First-principles data

DFT (r2SCAN) gives BaRuCuGe2 (space group I-4m2) a calculated band gap E_g of 0.00 eV. DFT-PBEsol predicts that monoclinic wolframite scandium niobate (ε_[001] = +2%, uniaxial) (remark: without LO-TO splitting) has a maximum zone-center phonon frequency (no LO-TO splitting) of 804 cm⁻¹. hybrid DFT (HSE06) predicts that monoclinic Pb5HgSe6 (space group C2/m, No. 12) has a V/N of 28.5 Å3/atom. DFT (r2SCAN) gives rhombohedral Cd2Be3STe4 (space group R3m, No. 160) a calculated density of 5.166 g/cc, a ⟨d_NN⟩ of 2.472 Å, a unit-cell edge length a of 4.139 Å, a cell length c of 51.64 Å and a mean bond length between the Be site and its 4 nearest neighbours of 2.494 Å. DFT-PBEsol gives chalcostibite copper antimony disulfide (space group Pnma, No. 62) ((100) in-plane biaxial strain of +2.4%) a calculated smallest direct gap of 0.740 eV. Experimentally, unstrained CuSbS2 (Pnma) has a smallest direct gap of 1.45 eV (powder, diffuse reflectance). DD-RSH-CAM gives trigonal MgZn2F6 (space group P-31m, No. 162) (at 12 gigapascals) a calculated smallest direct gap of 12.61 eV. hybrid DFT (HSE06) predicts that stannite Cu2HgSiTe4 (space group I-42m, No. 121) ((110) in-plane biaxial strain of +1%) has a calculated band gap E_g of 0.75 eV. DFT-PBEsol predicts that GaAl4As4Sb (space group I-4m2) has a calculated band gap E_g of 0.83 eV.